Cd4SSeTe2 (P3m1) (P3m1 order with 40% unlike pairs) was studied in GGA-PBE, where its energy relative to the P3m1 order with 20% unlike pairs equals 2.204 meV/atom. Hf3ZrO8 (Amm2) (+3% uniaxial strain along [001], other dimensions held) was studied in LDA, where its calculated band gap equals 4.4 eV. Within GGA-PBEsol, Ba2O6TaTi (P4/mmm) is found to have a volume of 13 Å³ per atom. Within revPBE, argutite (GeO2) is found to have a volume of 10 Å³ per atom. Measurements on it find a volume of 9.26 Å³/atom (diffraction). Within GGA-PBE, LaMnSi2 (Cmcm) (+2% biaxial strain in the (010) plane, other dimensions held) is found to have a net magnetic moment of 0.5 μB per atom. As measured, unstrained LaMnSi2 (Cmcm) has a saturation moment per atom of 0.45 μB (powder, 4.2 K, magnetisation extrapolated to infinite field). Within r²SCAN, zinc-blende AlP (F-43m) is found to have a volume of 21 Å³ per atom. ZrOs2 (P63/mmc) was studied in LDA (VWN), where its density of states within about 0.4 eV of the Fermi level equals 0.910 states/eV per atom. Within r²SCAN, Nd2NiO4 (Fmmm) is found to have a net magnetic moment of 0.0 μB per atom. BaS2 (C2/c) ((001) plane strained biaxially by +1%) was studied in GGA-PBEsol, where its energy relative to the unstrained cell equals 0.849 meV/atom and its mean in-plane stress, positive in tension equals 0.529 GPa. IrPt (R-3m) was studied in r²SCAN, where its density of states within about 0.2 eV of the Fermi level equals 1.261 states/eV per atom, its mean Fermi velocity equals 5.032 10⁵ m/s and its energy relative to the Cmmm structure equals -124.8 meV/atom. CoGePt3Si3 (Pm) was studied in GGA-PBE (remark: without LO-TO splitting), where its highest zone-center phonon frequency equals 435 cm⁻¹. Within PW91, H4N2NaTl (Pm) (pressurized to 3 GPa) is found to have a calculated smallest direct gap of 1.184 eV. AlGa3NP3 (R3m) was studied in GGA-PBEsol, where its elastic constant C44 equals 49.00 GPa, its Poisson's ratio (Hill average) equals 0.268, its Vickers hardness (empirical estimate) equals 8.298 GPa, its longitudinal speed of sound in a polycrystal equals 6.536 km/s, its transverse speed of sound in a polycrystal equals 3.680 km/s and its elastic Debye temperature equals 469.1 K. AlLa2O6Ru (P4/mmm) (pressurized to 7.5 GPa) was studied in GGA-PBE (remark: doubtful), where its largest spin moment on one atom equals 0.000 μB. A two-dimensional crystal of SSeW was studied in GGA-PBE (remark: doubtful), where its ionization potential equals 5.8 eV. Within GGA-PBE, Fe3Pt2 (Immm) is found to have a volume of 14 Å³ per atom. cubic perovskite AgO3Ta ((001) plane strained biaxially by -3%) was studied in CHGNet 0.3.0 (machine-learned potential), where its energy relative to the unstrained cell equals 33.99 meV/atom and its mean in-plane stress, positive in tension equals -15.02 GPa. SnSiO4 (P21) (at 3 GPa) was studied in RPBE+D3, where its calculated smallest direct gap equals 2.478 eV. cubic ClCsO4 was studied in SevenNet-l3i5 (machine-learned potential), where its lowest optical phonon at the zone centre (negative if imaginary) equals 27.81 cm⁻¹. HgMgSe2 (P3m1) (uniaxial [1-100] strain of -2.25%, laterally clamped) was studied in vdW-DF-cx (remark: without LO-TO splitting), where its highest zone-center phonon frequency equals 286 cm⁻¹. Within GFN1-xTB (tight binding), Al2AsP (Cm) is found to have a bulk modulus of 69 GPa. Within PET-OMat-S (machine-learned potential), B4CrMn (Pmmm) (remark: not the ground state) is found to have a formation energy of -0.3 eV per atom. Within GGA-PBEsol, a two-dimensional crystal of MoSe4W (in-plane strain: +3%, biaxial) (remark: doubtful) is found to have a hole mass (harmonic mean over directions) of 0.480 m_e. Within GW (G₀W₀@PBE), Cu2GaInO4 (P-3m1) (uniaxially strained by +0.5% along [0001]) is found to have a calculated band gap of 1.6 eV. BaHfS3 (P63/mmc) was studied in GGA-PBE, where its lattice constant a equals 6.912 Å, its lattice constant c equals 6.201 Å, its density equals 5.334 g/cm³ and its mean distance to the nearest neighbour equals 2.728 Å. Within LDA (VWN)+U, FePb2TaO6 (Fm-3m) (+2% biaxial strain in the (111) plane) (remark: doubtful) is found to have a net magnetic moment of 0.5 μB per atom. Co6MnNi5 (P3m1) was studied in PET-OMat-S (machine-learned potential), where its elastic constant C44 equals 74.37 GPa. Within PET-OMAD-S (machine-learned potential), HfSi4Ta (F222) (remark: without LO-TO splitting) is found to have a highest zone-center phonon frequency of 392 cm⁻¹. GeHf2N4 (P21/m) was studied in GGA-PBEsol, where its volume equals 15 Å³ per atom. Within PET-OMAD-S (machine-learned potential), HgSe (P3221) is found to have a lowest optical phonon at the zone centre (negative if imaginary) of 27.11 cm⁻¹. MoO12W3 (Cm) (uniaxially strained by +1.2% along [100]) was studied in r²SCAN, where its lattice constant a equals 10.86 Å, its lattice constant b equals 10.72 Å, its lattice constant c equals 3.874 Å, its density equals 6.183 g/cm³, its mean distance to the nearest neighbour equals 1.788 Å and its shortest distance from Mo to its first shell of neighbours equals 1.734 Å. Within MS2, PtCoNi2B2 (Fmm2) is found to have a density of states within about 0.2 eV of the Fermi level of 0.591 states/eV per atom, a spin polarisation near the Fermi level of -8.40 % and a largest spin moment on one atom of 1.333 μB.